Computed values

Compound, Space group, System, Method, Remark, Result, observed
orthorhombic carbon dioxide, "C222₁, No. 20", -, HSE06@PBE, -, calculated smallest direct gap 9.285 eV, -
hexagonal cadmium selenide, "P-6m2, No. 187", -, WC, -, density of states within about 0.4 eV of the Fermi level 0.349 states/eV per atom, -
monoclinic Cs₂SiSe₃, "C2/m, No. 12", +1.8% shear strain between [001] and [010], HSE06, -, calculated smallest direct gap 3.251 eV, -
trigonal palladium aluminum silicide (Pd₂AlSi₂), "P-3m1, No. 164", -, PBEsol, -, density of states within about 0.2 eV of the Fermi level 0.389 states/eV per atom, -
orthorhombic PTaO₄, "Cmmm, No. 65", -, PBE, without LO-TO splitting, top optical phonon 629 cm-1, -
orthorhombic Ba₂Fe₄S₃Se₃, "Amm2, No. 38", +1.5% shear strain between [010] and [001], PBEsol, doubtful, mean distance to the nearest neighbour 2.361 Å; shortest distance from S to its first shell of neighbours 2.144 Å; longest distance from S to its first shell of neighbours 2.153 Å, -
tetragonal barium bismuth tantalum oxide (Ba₂BiTaO₆), "P4/mmm, No. 123", at 4 GPa, PBE, -, lattice constant a 4.279 Å; lattice constant c 8.595 Å; density 8.025 g/cm³; mean distance to the nearest neighbour 2.251 Å; shortest distance from O to its first shell of neighbours 1.928 Å; longest distance from O to its first shell of neighbours 2.140 Å, -
SiH, P-3m1, -2% biaxial strain in the (0001) plane, rev-vdW-DF2, without LO-TO splitting, top optical phonon 2123 cm-1, -
TaSiCSn, Pmm2, -, PBEsol, -, volume 16.5 Å³/atom, -
2H-silicon carbide, -, -, HSE06, -, calculated smallest direct gap 5.061 eV, "SiC (cubic, F-43m): smallest direct gap 6.0 eV (300 K)"
PbI2, -, sheet, CHGNet 0.3.0 (machine-learned potential), -, lowest optical phonon at the zone centre (negative if imaginary) 22.09 cm⁻¹, -
trigonal Nb₂S₃Se, "P3m1, No. 156", -, r2SCAN, doubtful: it includes the strain energy of another functional's geometry, energy of formation -1.15 eV/atom, -
trigonal ZnSnPAs, "P3m1, No. 156", -, PBEsol, -, bulk modulus 62 GPa, -
rhombohedral magnesium zinc oxide (MgZnO₂), "R-3m, No. 166", "+3% uniaxial strain along [11-20], other dimensions held", PBEsol+D3, -, calculated smallest direct gap 2.218 eV, "MgZnO2 (alloy, P63mc): band gap 4.5 eV (film)"
K2ClBr, R-3m, -2% biaxial strain in the (0001) plane, MACE-MPA-0+D3(BJ) (machine-learned potential), without LO-TO splitting, top optical phonon 156 cm-1, -
rhombohedral gallium aluminum arsenide (Ga₅AlAs₆), "R3, No. 146", +3.6% biaxial strain in the (0001) plane, GFN1-xTB (tight binding), -, volume 25.0 Å³/atom, -
cubic Sr₂HfGeO₆, "Fm-3m, No. 225", -, MACE-MPA-0 (machine-learned potential), -, bulk modulus 165 GPa, -
monoclinic tungsten molybdenum sulfide (WMo₂S₆), "Cm, No. 8", +0.75% uniaxial strain along [010], MACE-MPA-0+D3(BJ) (machine-learned potential), -, volume 17.7 Å³/atom, -
CoZn, P-6m2, -, optB86b-vdW, -, net moment 0.62 μB/atom, -
tetragonal intermetallic Fe₂PdNi, "P4/mmm, No. 123", +3% biaxial strain in the (001) plane, PBEsol, -, strain normal to the (001) plane -2.987 %, -
GeTi3O8, P312, -3% uniaxial strain along [0001], r2SCAN, -, "energy relative to the unstrained cell 4.692 meV/atom; uniaxial stress, positive in tension -2.093 GPa", -
monoclinic SnSSe, "Cm, No. 8", Cm order with 42% unlike pairs, PBE+D3(BJ), -, density 5.283 g/cm³; mean distance to the nearest neighbour 2.635 Å; lattice constant a 24.54 Å; lattice constant b 3.758 Å; lattice constant c 6.495 Å; β of the conventional cell 105.3 °, -
orthorhombic titanium orthosilicate, "Cmmm, No. 65", -, WC, -, hole mass (harmonic mean over directions) 1.837 m_e, -
lautite (CuAsS), -, +1% biaxial strain in the (001) plane, revTPSS, -, density of states within about 0.4 eV of the Fermi level 0.102 states/eV per atom, -
w-BN, P63mc, +1.2% biaxial strain in the (0001) plane, PET-OMAD-S (machine-learned potential), -, "energy relative to the unstrained cell 5.338 meV/atom; mean in-plane stress, positive in tension 11.79 GPa", -
cubic intermetallic Cu₂IrGa, "Fm-3m, No. 225", -, LDA, -, volume 12.5 Å³/atom, -
ZrSn3S4Se4, P3m1, -, PET-MAD-S 1.6+D3(BJ) (machine-learned potential), -, elastic constant C44 11.35 GPa, -
trigonal NbWSSe₃, "P3m1, No. 156", +1% biaxial strain in the (0001) plane, GFN1-xTB (tight binding), -, "density of states within about 0.2 eV of the Fermi level 0.784 states/eV per atom; energy relative to the unstrained cell 1.505 meV/atom; mean in-plane stress, positive in tension 1.445 GPa", -
MoO3-II, P21/m, -, rev-vdW-DF2, -, lattice constant a 3.902 Å; lattice constant b 3.703 Å; lattice constant c 7.264 Å; density 4.682 g/cm³; mean distance to the nearest neighbour 1.770 Å; β of the conventional cell 103.4 °, "a = 3.954, b = 3.687, c = 7.095 Å (on the paper's own axes); MoO3 (Pnma): density 4.632 g/cm³"
PbCuS2, P4/mmm, -, r²SCAN+D3(BJ), -, calculated band gap 0.00 eV, -
Mo3Si, Pm-3n, on the lattice of Cr3Si, PBEsol, doubtful, density of states within about 0.2 eV of the Fermi level 0.403 states/eV per atom, -
hexagonal cobalt(II) selenide, "P6₃/mmc, No. 194", -, r2SCAN, -, density of states within about 0.2 eV of the Fermi level 0.778 states/eV per atom; mean Fermi velocity 2.921 10⁵ m/s, -